First-principles data

orthorhombic ordered K2Na0.25Li0.75P (space group Imm2) / GW (G₀W₀@r2SCAN) / theoretical Eg 1.36 eV
trigonal In6N5As (space group P31m), uniaxial strain ∥ [11-20]: -2.4%, transverse dimensions constant / HSE06 / theoretical Eg 0.36 eV
rhombohedral ZrSe2 (zirconium(IV) selenide) (space group R-3m) / HSE06+D3(BJ) / theoretical Eg 0.93 eV; vs measured: ZrSe2 (1T, P-3m1): band gap = 1.1 eV
SrGaSiH (space group P3m1), -1.2% biaxial strain in the (10-10) plane / GW (G₀W₀@HSE06) / theoretical Eg 1.06 eV
monoclinic titanium zirconium molybdenum selenide (Ti2ZrMoSe8) (space group C2/m), (100) biaxial strain, ε = +1.5% / HSE06 / theoretical Eg 0.00 eV
hexagonal MnS (manganous sulfide) (space group P63/mmc) / PBEsol (remark: not the ground state) / theoretical Eg 0.00 eV
orthorhombic yttrium indium gallium nitride (YIn2Ga2N5) (space group Immm), in the unit cell of ScIn2Ga2N5 / HSE06 / theoretical Eg 2.10 eV
Nb11W (space group Immm) / HISS / theoretical Eg 0.00 eV
tetragonal intermetallic Nb4Al3 (space group I4/mmm), (001)-plane biaxial strain: +3%, cell clamped out of plane / r²SCAN / theoretical Eg 0.00 eV
triclinic C10H18Br2N4S2Sn (space group P-1) / rVV10 (remark: doubtful: the cell's symmetry or starting geometry may have kept it from a lower structure) / theoretical Eg 3.15 eV
triclinic C10H6Te2 (space group P-1), (001) biaxial strain, ε = -2.4% / LDA / theoretical Eg 1.93 eV
Au2Sn2Te3 (space group Cmce) / HSE06 / theoretical Eg 0.00 eV
LuScCu2O2Se2 (space group P4mm), at 5 GPa / optB88-vdW / theoretical Eg 1.32 eV
triclinic Te2O3F2 (space group P-1), [100] axis strained uniaxially by +2.4% / HSE06+D3(BJ) / theoretical Eg 4.69 eV
rhombohedral scandium gallium tungsten oxide (Sc3Ga3WO12) (space group R3) / GW (G₀W₀@r2SCAN) / theoretical Eg 5.16 eV
rhombohedral CdSiO3 (cadmium metasilicate) (space group R-3) / HSE06 / theoretical Eg 4.18 eV; vs measured: CdSiO3 (P21/c): band gap = 5.1 eV (powder, 10 K, synchrotron UV-VUV luminescence excitation edge)
orthorhombic CO2 (carbon dioxide) (space group Pbcn) / HSE06+D3 / theoretical Eg 8.33 eV
cubic magnesium cadmium germanide (MgCdGe) (space group F-43m), uniaxial strain ∥ [111]: +2.25%, transverse dimensions constant / HISS (remark: doubtful: so small a gap may close between the k-points) / theoretical Eg 0.10 eV
Mg2Sn5S5Se2 (space group R3m), -2.4% biaxial strain in the (10-10) plane, other dimensions held / PBEsol / theoretical Eg 0.00 eV
C6H4F8N2O6 (space group P-1), +1.6% biaxial strain in the (100) plane, other dimensions held / GW (G₀W₀@HSE06) / theoretical Eg 9.75 eV
monoclinic C20H12N4S4 (space group C2/c) / TASK / theoretical Eg 1.51 eV
trigonal GeSi5 (space group P3m1), in the unit cell of SnSi5 / HSEsol / theoretical Eg 0.99 eV
C28H16S2 (space group P21/c), at 1.5 GPa / LDA / theoretical Eg 1.62 eV
In4AlN2Sb3 (space group Imm2) / HSE06 / theoretical Eg 0.00 eV
Sr3ZrTi2O9 (space group P-3m1) / HSE06 / theoretical Eg 3.74 eV
Cu2Zn2SSe3 (space group Cmmm) / HSE06 / theoretical Eg 0.00 eV
tetragonal La2CoNiCu2Si4 (space group P4mm), (110) biaxial strain, ε = -1.5% / r²SCAN / theoretical Eg 0.00 eV
WV2O6 (space group P42/mnm) / PBEsol / theoretical Eg 0.00 eV
BaCa3Mg4Sb4H4 (space group I4mm) / HSE06 / theoretical Eg 0.83 eV
trigonal Zn6STe5 (space group P3m1), (10-10) biaxial strain, ε = -3% / GW (G₀W₀@PBEsol) / theoretical Eg 1.25 eV
bismuthinite (bismuth sulphide) / HSE06+D3(BJ) / theoretical Eg 2.04 eV; vs measured: band gap = 1.3 eV (orthorhombic)
Ba3Sc2Bi4 (space group C2/m), +1.5% biaxial strain in the (100) plane / r²SCAN / theoretical Eg 0.59 eV